DFT results

WN (P63/mmc, No. 194)
functional: DFT (PBEsol)
density of states within about 0.2 eV of the Fermi level: 0.628 states/eV per atom
mean Fermi velocity: 4.625 10⁵ m/s
shear modulus (Hill average): 120.3 GPa
Young's modulus (Hill average): 327.5 GPa
elastic constant C11: 607.3 GPa
elastic constant C12: 275.2 GPa
measured: WN (phase not stated): Young's modulus = 390 GPa (single crystal)

Na2Mn2AsSb (P4mm), -1.5% biaxial strain in the (001) plane
functional: DFT-LDA
calculated band gap: 0.19 eV

monoclinic Ag2CO3, -0.8% uniaxial strain along [010]
functional: WC
calculated smallest direct gap: 1.202 eV

B2NP (Amm2, No. 38), at 1 GPa
functional: optB88-vdW
mean electron mass: 0.44 electron masses

Sc3GaN4 (R-3m), -1.2% biaxial strain in the (0001) plane
functional: DFT (PBEsol)
volume: 10.5 Å³ per atom

CGeSi (P3m1, No. 156)
functional: RPBE
density of states within about 0.4 eV of the Fermi level: 0.153 states/eV per atom

BaSr2Ru3O9 (P4/mmm, No. 123), +1% biaxial strain in the (100) plane
functional: DFT (PBEsol)
volume: 12.3 Å³ per atom

FeB2 (P6/mmm, No. 191), -1.2% uniaxial strain along [0001]
functional: DFT (PBEsol)
net moment: 0.20 μB per atom

Pt3CoGeSi3 (Pm, No. 6), at 5 GPa
functional: r2SCAN meta-GGA
volume: 14.1 Å³ per atom

zinc-blende ZnS (F-43m, No. 216), +1.6% uniaxial strain along [001]
functional: DFT (PBEsol)
hole mass (harmonic mean over directions): 0.354 m_e
energy relative to the unstrained cell: 0.788 meV/atom
uniaxial stress, positive in tension: 0.961 GPa
measured: unstrained ZnS (zincblende, F-43m): hole mass = 0.59 m_e (300 K)

HfTiBr8 (P2, No. 3)
functional: SevenNet-l3i5+D3(BJ) (machine-learned potential)
shear modulus (Hill average): 5.56 GPa
Young's modulus (Hill average): 14.36 GPa
Poisson's ratio (Hill average): 0.292

low quartz (SiO2)
functional: PET-OMAD-S (machine-learned potential)
volume: 12.9 Å³ per atom
measured: volume = 12.58 Å³/atom (298 K, diffraction)